Simulation summary

- CaPt2Si2 (I4/mmm): DFT-r2SCAN absorption cross section per unit volume of a small sphere in water from 400 to 700 nm 31 μm²/μm³, absorption cross section per unit volume of a small sphere in water from 700 to 1350 nm 5.0 μm²/μm³
- Ti2Rh5Pt (Pbam): DFT-r2SCAN absorption cross section per unit volume of a small sphere in water from 400 to 700 nm 6.2 μm²/μm³, absorption cross section per unit volume of a small sphere in water from 700 to 1350 nm 2.8 μm²/μm³
- CuAu6Sn (C2/m): DFT-r2SCAN interband contribution to ε2 at 3 eV 8.8, interband contribution to ε2 at 5 eV 5.3
- Ca2AuSb (P4/mmm): r²SCAN+rVV10 real relative permittivity (n² − k²) at 633 nm -7.6, Im(ε) at 633 nm 18
- Ni2Mn3Nb(PO4)6 (P1): r²SCAN+U hole effective mass at 19° from the normal to the ab plane 3.0 m_0, mh at 6° to the (100) plane normal 3.1 m_0, hole effective mass at 14° from the b axis 4.8 m_0
- TlCu3Te3 (R-3): r²SCAN+rVV10 absorption cross section per unit volume of a small sphere in water from 400 to 700 nm 13 μm²/μm³, absorption cross section per unit volume of a small sphere in water from 700 to 1350 nm 17 μm²/μm³
- C16H18O6 (P-1): r²SCAN+rVV10 volume 8.6 A^3/atom; vs measured: volume 9.42 Å³/atom (299 K, diffraction)
- ScZr2Ru2 (Cmcm): DFT-r2SCAN average interband dielectric loss factor ε″ over the 800–2500 nm band 34
- PdTi5S10 (P-1): DFT-r2SCAN (remark: metallic, and in good metals electrons carry most of the heat) B/G 1.74, longitudinal sound velocity vL 5.22 km/s, transverse speed of sound 2.98 km/s, mean sound velocity vm 3.31 km/s, Debye characteristic temperature 371 K, minimum lattice thermal conductivity κ_min 0.88 W m⁻¹ K⁻¹
- TmAgP2Se6 (P-31c): r²SCAN+rVV10 EFG tensor eigenvalue Vzz for Ag -1.60 ×10²¹ V/m², EFG asymmetry parameter η at the Ag site 0.00, EFG tensor eigenvalue Vzz for P -0.024 ×10²¹ V/m², EFG asymmetry parameter η at the P site 0.00, EFG tensor eigenvalue Vzz for Se 44.6 ×10²¹ V/m², EFG asymmetry parameter η at the Se site 0.13
- Ag5Sb3 (Cmmm): DFT-r2SCAN color coordinate L* 85, a* (CIELAB colour) 1, CIELAB b* (+ yellow, − blue) 5, CIELAB chroma 5
- Li4Sc3SbS8 (R-3m): DFT-r2SCAN formation energy per atom -1.69 eV/atom
- YMg2Rh3 (P-3m1): DFT-r2SCAN elastic shear modulus 53.5 GPa, Young's modulus 140 GPa, Poisson's ratio 0.31, density ρ 7.48 g/cm^3, bulk modulus (K) 121 GPa, AU 0.05
- EuIr2P2 (P3221): DFT-r2SCAN EFG tensor eigenvalue Vzz for Eu -6.55 ×10²¹ V/m², EFG asymmetry parameter η at the Eu site 0.80, Eu quadrupolar coupling magnitude 143 MHz, highest nuclear quadrupole resonance frequency of europium 39.1 MHz, EFG tensor eigenvalue Vzz for P -2.81 ×10²¹ V/m², EFG asymmetry parameter η at the P site 0.31
- LaFeO4 (I4_1/amd): r²SCAN+U average spin moment per Fe atom including induced moments 3 μB
- Ti6Nb2Al (C2/m): DFT-r2SCAN formation energy per atom -0.06 eV/atom
- Li4AgGaAl2 (P-4m2): DFT-r2SCAN EFG tensor eigenvalue Vzz for Ag -2.39 ×10²¹ V/m², EFG asymmetry parameter η at the Ag site 0.00, EFG tensor eigenvalue Vzz for Ga 1.30 ×10²¹ V/m², EFG asymmetry parameter η at the Ga site 0.00, Ga quadrupolar coupling magnitude 5.37 MHz, highest nuclear quadrupole resonance frequency of gallium 2.69 MHz
- C14H14CdN4S2 (P2_1/c): r²SCAN+rVV10 mh* at 18° from [101] 1.1 m_0, mh* at 9° from [10−1] 3.2 m_0, b-axis hole effective mass 6.0 m_0
- Y3Pd7 (C2/m): DFT-r2SCAN (remark: metallic, and in good metals electrons carry most of the heat) B/G 2.72, longitudinal sound velocity vL 4.42 km/s, transverse speed of sound 2.19 km/s, mean sound velocity vm 2.46 km/s, Debye characteristic temperature 280 K, minimum lattice thermal conductivity κ_min 0.71 W m⁻¹ K⁻¹
- KRhBeH6 (P312): r²SCAN shifted to the HSE06 gap energy at which direct absorption first reaches 1 per micrometre 4.01 eV, calculated absorption threshold measured from the band-gap energy 1.30 eV, energy at which direct absorption first reaches 10 per micrometre 4.41 eV, direct optical absorption coefficient α at λ = 589 nm 0.00 per μm, ideal solar cell efficiency for a 0.5 μm thick absorber with direct absorption only 0.0 %
- CsRbSeS (P3m1): r²SCAN+rVV10 formation energy per atom -1.11 eV/atom
- MgAg6Sn (P4/mmm): DFT-r2SCAN resistivity × MFP, worst axis 11.3 ×10⁻¹⁶ Ω m²
- LaAu5Ge2 (Immm): DFT-r2SCAN average QTAIM charge of La 1.75 e, average QTAIM charge of Au -0.47 e, average QTAIM charge of Ge 0.29 e
- NbMn2Pt9 (P4/mmm): DFT-r2SCAN average QTAIM charge of Nb 1.75 e, average QTAIM charge of Mn 1.11 e, average QTAIM charge of Pt -0.44 e